Task: estimate the r2SCAN+rVV10 result for AgNbMoO6 [Pnma, #62].
Answer: density 5.41 g/cm³ and cohesive energy 5.75 eV/atom

Q: What does r2SCAN give for Rb2NbBr6Cl [Fd-3m, #227] (treated as non-magnetic)?
A: The volume is 37 Å³/atom.

Q: What does PBE give for CaIr2B2 [I4/mmm, #139]?
A: The density is 9.84 g/cm³, the cohesive energy is 6.37 eV/atom and the states at Fermi level is 0.10 per eV per atom.

Task: estimate the r2SCAN result for BaAg2TiSe4 [Cc].
Answer: formation energy -1.1 eV/atom

Q: What does r2SCAN give for Hf2Re3Rh [P63/mmc, #194]?
A: The density is 16.73 g/cm³, the energy above competing phases is 67 meV/atom, the cohesive energy is 7.30 eV/atom and the states at Fermi level is 0.85 per eV per atom.

Q: What does r2SCAN give for SrOs2Ge2 [I4/mmm]?
A: The shear modulus is 60 GPa and the Young's modulus is 151 GPa.

Task: estimate the r2SCAN result for Cu2VO4 [I41/amd, #141] (treated as non-magnetic).
Answer: density 5.10 g/cm³, cohesive energy 4.98 eV/atom and states at Fermi level 0.604 per eV per atom

Task: estimate the r2SCAN result for Ce3Tl [Pm-3m, #221].
Answer: density 8.79 g/cm³, energy above competing phases -19 meV/atom and cohesive energy 3.77 eV/atom

Task: estimate the r2SCAN+rVV10 result for Ta8CoTe [Pmmn].
Answer: volume 18 Å³/atom

Q: What does r2SCAN give for Mn2VSn [Fm-3m, #225]?
A: The magnetic moment is 1.2 μB/atom.

Q: What does r2SCAN+U+rVV10 give for RbCrCl3 [Cmcm, #63]?
A: The density is 3.15 g/cm³ and the energy above competing phases is 15 meV/atom.

Q: What does r2SCAN give for SrFe2N3 [Cc]?
A: The largest atomic moment is 2.98 μB, the magnetisation is 0.00 T and the size of the spin polarisation at Fermi level is 0.0 %.

Q: What does r2SCAN+rVV10 give for Hf3TeSe2S3 [Cc, #9]?
A: The magnetic moment is 0.0 μB/atom.

Q: What does r2SCAN+U fit to orders give for CoMn3O4 [Pm, #6] (transition: Curie)?
A: The Curie-Weiss temperature by the fit to orders is -831 K.

Q: What does rev-vdW-DF2 give for RbSnF3 [Pmn21]?
A: The volume is 20 Å³/atom.
In experiments on RbSnF3 (P21/c), the volume is 20.64 Å³/atom (296 K, diffraction).

Task: estimate the r2SCAN result for Na6Pt3H10 [Fmmm, #69].
Answer: density 4.62 g/cm³, energy above competing phases 10 meV/atom and cohesive energy 2.89 eV/atom

Task: estimate the r2SCAN+D3 result for MgC2O4·2H2O [Fddd].
Answer: calculated band gap 4.3 eV

Q: What does r2SCAN+rVV10 give for CuCrZrSe4 [Cm, #8]?
A: The magnetic moment is 0.0 μB/atom.

Q: What does PBE give for Li2Ta3Ir2Al [I-42d, #122]?
A: The volume is 15 Å³/atom.

Q: What does r2SCAN give for BaFe2Se4 [I4/m]?
A: The magnetic moment is 0.0 μB/atom.

Q: What does r2SCAN+D4 give for ZrCl2 [C2/m]?
A: The volume is 22 Å³/atom.
In the lab, ZrCl2 (R3m) shows a volume of 21.33 Å³/atom (diffraction).

Task: estimate the r2SCAN result for KNaTa2O6 [R-3].
Answer: calculated least direct gap 5.26 eV

Q: What does r2SCAN+U give for CuFeO(SO4) [C2/c]?
A: The largest atomic moment is 3.43 μB, the magnetisation is 0.00 T and the lead of parallel spins over the best other order is -33.2 meV per magnetic atom.

Task: estimate the PBE result for B20 iron germanide.
Answer: density 8.41 g/cm³, energy above competing phases 38 meV/atom, cohesive energy 4.41 eV/atom and states at Fermi level 0.83 per eV per atom